| crystal | symmetry | case | method | result | observed |
|---|---|---|---|---|---|
| Cs₂PtAs₂ | Cmcm, No. 63 | - | an optimally tuned hybrid (PBE-based, with a spin-orbit correction) | computed excess of the least direct gap over the band gap, by the optimally tuned hybrid 0.16 eV | - |
| VO(OH) | Pnma | - | r2SCAN+U | largest atomic moment 1.53 μB; magnetisation 0.66 T; lead of parallel spins over the best other order 4 meV per magnetic atom | - |
| LiLuS₂ | C2, No. 5 | - | r2SCAN | density 5.27 g/cm³; energy above competing phases 8 meV/atom; cohesive energy 5.04 eV/atom | - |
| petedunnite (CaZnSi₂O₆) | C2/c, No. 15 | - | PBE | density 3.70 g/cm³; energy above competing phases 38 meV/atom; cohesive energy 5.69 eV/atom | - |
| Eu2Zn2S3F2 | I-4m2 | - | PBE | volume 19.2 Å³ per atom | - |
| Ag₃PS₄ | I4̄3m, No. 217 | - | r2SCAN | electronic permittivity by r2SCAN 6.79 | - |
| Mn₂CoSnN | P4/mmm, No. 123 | - | r2SCAN | volume 13.0 Å³ per atom | - |
| gamma''-NbNi₃ | - | non-spin-polarized | r2SCAN | volume 12.1 Å³ per atom | NbNi3 (I4/mmm): volume = 12.14 Å³/atom (diffraction) |
| Ca₂RhNbO₆ | P2₁/m, No. 11 | - | r2SCAN | net magnetic moment 0.00 μB per atom | - |
| MgCrTi₂O₆ | P1, No. 1 | - | r2SCAN+U | largest atomic moment 2.45 μB; magnetisation 0.00 T; lead of parallel spins over the best other order -12 meV per magnetic atom | - |
| TlAsF₆ | R3̄, No. 148 | - | an optimally tuned hybrid (PBE-based) | tuned share of exact exchange at short range 65.5 %; spread of the Wannier function that it's tuned on 2.07 Å² | - |
| CaFe₂O₄ | I4̄, No. 82 | - | PBE | largest atomic moment 3.23 μB; magnetisation 0.00 T; lead of parallel spins over the best other order -628 meV per magnetic atom | CaFe2O4 (Pnma): ordered moment = 4 μB (for Fe, 4.2 K) |